formula & symmetry & system & functional & remark & result & experiment \\
\hline
triclinic C$_6$H$_6$N$_4$O$_2$ & P$\bar{1}$ & (001) in-plane biaxial strain of +3%, no out-of-plane cell relaxation & HSE06+D3 & - & calculated electronic band gap 4.0 eV & - \\
tetragonal Al$_2$SSe$_2$ & I4$_1$md & -1.2% axial strain in the [110] direction & MGGAC & - & effective mass of electrons 0.43 m_e & - \\
wurtzite SiC & - & initialized in the wurtzite phase & WC & - & atomic volume 11 Å³/atom & volume = 10.34 Å³/atom (diffraction) \\
orthorhombic FeCu$_2$SiS$_4$ & Pmn2$_1$ & UUDD spin arrangement & B1WC & - & total magnetic moment per atom 0.0 Bohr magnetons per atom & - \\
triclinic NbMn$_2$NiO$_6$ & P1 & - & CHGNet 0.3.0 (machine-learned potential) & - & shear modulus (VRH average) 37.12 GPa; polycrystalline Young's modulus (Hill) 100.8 GPa; Poisson's ratio ν$_H$ in the Hill approximation 0.358; aggregate compressional wave velocity V$_P$ 5.669 km s⁻¹; transverse sound velocity v$_t$ of the polycrystalline aggregate 2.667 km s⁻¹; elastic Debye temperature θ$_D$ 397.4 K & - \\
rhombohedral ZrY$_2$CaO$_6$ & R3 & - & SCAN+rVV10 & - & effective mass of electrons 0.69 m_e & - \\
tetragonal Sr$_4$GeTeSe$_4$ & I4/m & - & PET-OMat-S (machine-learned potential) & - & atomic volume 31 Å³/atom & - \\
monoclinic C$_6$H$_8$O$_2$ & C2/c & under 8 GPa pressure & PET-OMat-S+D3(BJ) (machine-learned potential) & - & atomic volume 7 Å³/atom & C6H8O2 (C2/c) at ambient pressure: volume = 9.31 Å³/atom (150 K, diffraction) \\
rhombohedral AuKC$_2$N$_2$ & R$\bar{3}$m & - & DFT-PBEsol & - & compression modulus 13 GPa & - \\
orthorhombic PtCr & Pmma & lattice fixed to that of VPt & DFT (r2SCAN) & - & mean density of states in a window of roughly ±0.2 eV centred on E$_F$ 0.834 states/eV per atom; average Fermi velocity 3.035 10⁵ m/s; shear modulus (VRH average) 108.7 GPa; polycrystalline Young's modulus (Hill) 278.6 GPa; Poisson's ratio ν$_H$ in the Hill approximation 0.281; aggregate compressional wave velocity V$_P$ 4.944 km s⁻¹ & - \\
monoclinic NbTaIn$_2$O$_8$ & P2 & - & hybrid DFT (HSE06) & - & calculated smallest valence-to-conduction band gap at the same k-point 5.148 eV; median optical excitation energy 9.249 eV & - \\
tetragonal ZnGeAs$_2$ & P$\bar{4}$m2 & - & vdW-DF & - & mean density of states in a window of roughly ±0.2 eV centred on E$_F$ 0.091 states/eV per atom; shear modulus (VRH average) 30.02 GPa; polycrystalline Young's modulus (Hill) 74.88 GPa; elastic modulus C$_{11}$ 90.84 GPa; elastic modulus C$_{12}$ 21.74 GPa; elastic modulus C$_{13}$ 35.10 GPa & - \\
tetragonal ZnAuAs & P4/nmm & - & DFT (r2SCAN) & - & mass density 9.622 g/cm3; nearest-neighbor distance averaged over all atoms 2.649 Å & - \\
trigonal MnRaTeO$_6$ & P312 & - & DD-r²SCANH & - & calculated electronic band gap 4.6 eV & - \\
tetragonal Mo$_2$Cr$_5$ & I4/mmm & - & WC & - & mean density of states in a window of roughly ±0.2 eV centred on E$_F$ 0.766 states/eV per atom & - \\
PbAg2GeO4 & I222 & - & SevenNet-0 (machine-learned potential) & - & heat of formation -0.9 eV atom⁻¹ & - \\
CoPdNi2Si4 & Pm & -1.5% biaxial strain in the (001) plane & PET-MAD-S 1.6 (machine-learned potential) & - & atomic volume 12 Å³/atom & - \\
NaH & Fm-3m & - & AM05 & - & compression modulus 22 GPa & bulk modulus = 19.4 GPa (powder, high-pressure X-ray diffraction) \\
trigonal BeCd$_7$S$_6$Se$_2$ & P3m1 & biaxial ε$_∥$ = +1%, (11$\bar{2}$0) plane & DFT (r2SCAN) & - & hole conductivity effective mass (directional harmonic mean) 0.481 m_e; strain energy per atom 1.119 meV atom⁻¹; average in-plane stress (tensile positive) 0.834 GPa & - \\
cubic Ni$_7$Ta & Fm$\bar{3}$m & +3% axial strain in the [110] direction & DFT-PBEsol & - & total magnetic moment per atom 0.1 Bohr magnetons per atom & - \\
trigonal In$_3$Co$_2$ & P$\bar{3}$m1 & - & WC & doubtful: it includes the strain energy of another functional's geometry & heat of formation 0.1 eV atom⁻¹ & - \\
rhombohedral Ga$_6$InN$_4$As$_3$ & R3m & biaxial ε$_∥$ = -1%, (0001) plane & DFT-PBEsol & - & mean density of states in a window of roughly ±0.4 eV centred on E$_F$ 0.132 states/eV per atom; strain energy per atom 1.830 meV atom⁻¹; average in-plane stress (tensile positive) -1.904 GPa & - \\
trigonal ZnPbS$_2$O$_8$ & P$\bar{3}$ & - & DFT (LDA) & doubtful: it includes the strain energy of another functional's geometry & heat of formation -1.7 eV atom⁻¹ & - \\
tetragonal NbZrGe & I4/mmm & - & DFT-PBEsol & - & mean density of states in a window of roughly ±0.2 eV centred on E$_F$ 0.469 states/eV per atom & - \\